DFT results

Within LDA, LaIrGa5 (space group P4/mmm) is found to have a ΔH_f of -0.57 eV atom⁻¹.

Within AM05+SOC, CeCuGe (space group P6_3/mmc) is found to have a magnetic moment of 0.28 μ_B/atom. When it is measured, the saturation moment per atom is 0.4 μB (powder, 4.2 K, magnetization to 35 T extrapolated to zero field).

Within PBEsol, Ga2Al3N5 (space group R3m) is found to have a computed direct band gap of 2.826 eV. Experimentally, Al0.6Ga0.4N (alloy, wurtzite, P63mc) has a band gap of 4.72 eV (film, 295 K, optical transmission).

Ba2MgS2BrCl (space group I4mm) was studied in SevenNet-0 (machine-learned potential), where its Voigt–Reuss–Hill shear modulus equals 10.77 GPa, its Young's modulus (Voigt–Reuss–Hill average) equals 29.18 GPa, its highest Gamma-point phonon wavenumber of the calculated cell equals 291.9 1/cm, its energy relative to the composition-weighted average of Ba2MgS2Br2 and Ba2MgS2Cl2 in their I4/mmm forms equals -0.935 meV per atom, its ν_H equals 0.354 and its longitudinal wave velocity of the polycrystalline aggregate equals 3.546 km/s.

ScAl2N3 (space group I-4m2) was studied in HSE06, where its computed direct band gap equals 3.631 eV.

W3Rh5 (space group Amm2) was studied in WC (remark: doubtful: the average over energy may be far from the value at the Fermi level itself, and can even change the other way), where its average DOS within approximately ±0.2 eV of the Fermi level equals 0.819 states/eV per atom.

Within PBEsol, CdMg3S4 (space group R3m) (at 0.5 GPa) (remark: without LO-TO splitting) is found to have an ω_max(Γ) of 393 1/cm.

Within PBEsol, HfPt2Cu (space group I4/mmm) is found to have an average DOS within approximately ±0.2 eV of the Fermi level of 0.362 states/eV per atom, a mean magnitude of the group velocity on the Fermi surface of 5.901 10⁵ m/s, a Voigt–Reuss–Hill shear modulus of 87.09 GPa, a Young's modulus (Voigt–Reuss–Hill average) of 231.2 GPa, a C11 of 283.8 GPa and a C12 of 192.4 GPa.

Ag3TaSe4 (space group P-43m) was studied in r2SCAN, where its cell volume per atom equals 30.2 Å³ per atom.

ZrTaSn2S8 (space group C2/m) was studied in r2SCAN, where its cell volume per atom equals 23.7 Å³ per atom.

TiAuZnSn (space group Pmmm) was studied in vdW-DF, where its lowest Γ-point phonon frequency excluding acoustic modes (imaginary reported as negative) equals 41.51 1/cm.

Within optB88-vdW, MgZn5S2Se2Te2 (space group C2) (remark: doubtful: it includes the strain energy of another functional's geometry) is found to have an energy relative to the composition-weighted average of Mg3SSeTe and Zn3SSeTe in their Imm2 forms of -9.633 meV per atom.

CuPbAsO4 (space group P-1) (+0.75% equibiaxial strain in (001)) was studied in r2SCAN (remark: doubtful: a label or description may not fit the structure that was computed), where its strain-induced change in total energy equals 0.340 meV per atom and its average in-plane normal stress (+ tensile, − compressive) equals 0.551 GPa.

Within PBEsol, W4Nb2C3Si3 (space group P3m1) is found to have a lowest Γ-point phonon frequency excluding acoustic modes (imaginary reported as negative) of 59.53 1/cm, a basal-plane ρ_e-ph at room temperature of 68.27 micro-ohm cm, a c-axis resistivity due to electron-phonon scattering at room temperature of 491.8 micro-ohm cm, a total EPC strength λ of 0.531 and an electron mean free path at room temperature of 2.474 nm.

AgCu2PS4 (space group Pmn2_1) (uniaxial strain ∥ [010]: +0.8%) was studied in r2SCANh, where its computed E_gap equals 2.27 eV.

Within r2SCAN, CsC2O2 (space group C2/m) is found to have a cell volume per atom of 18.8 Å³ per atom.